Computed values

Compound, Space group, System, Method, Remark, Result, expt.
C14H12O8S4, P-1, at 3 GPa, HSE06+D3(BJ), doubtful, directionally averaged hole effective mass (harmonic mean) 2.210 mₑ, -
Ca3Cu2O4Cl2, I4/mmm, "biaxial ε_∥ = -2%, (100) plane", PBEsol, -, calculated band gap E_g 0.0 eV, "unstrained Ca3Cu2O4Cl2 (I4/mmm): band gap 1.4 eV (single crystal, 77 K, scanning tunnelling spectroscopy)"
K2CuAgHf2Te6, Amm2, -, SevenNet-0 (machine-learned potential), -, heat of formation -0.8 eV/atom, -
ordered SnSe0.25S0.75, P-1, -, rev-vdW-DF2, -, configurational energy relative to the ordered Cm structure containing 50% unlike pairs -1.989 meV/atom, -
B2SbAs, Cm, +3% uniaxial strain along [100], HSE06, -, calculated band gap E_g 1.1 eV, -
ZrCr6Ge6, P6/mmm, -, PET-OMat-S (machine-learned potential), -, heat of formation -0.2 eV/atom, -
SrBi2NbO6, R3, -, HSE06, -, calculated band gap E_g 0.0 eV, -
ScCrFe2C, P4/mmm, -, PBEsol, doubtful, crystallographic density D_x 6.512 g/cm^3; mean distance to the closest neighbouring atom 2.068 Å, -
BiV2F9, P321, -, PBEsol, -, magnetic moment per atom 0.3 μB per atom, -
Ag4Sn, C2/m, -, PET-MAD-S 1.6 (machine-learned potential), doubtful, mean atomic volume 19 A^3/atom, -
Nb2TaMo6, C2/m, -, PBEsol, -, mean atomic volume 16 A^3/atom, -
ordered HfNiSi0.5Ge1.5, Amm2, -, LDA, -, density of electronic states g(E) within roughly 0.2 eV on either side of the Fermi level 0.289 states/eV per atom, -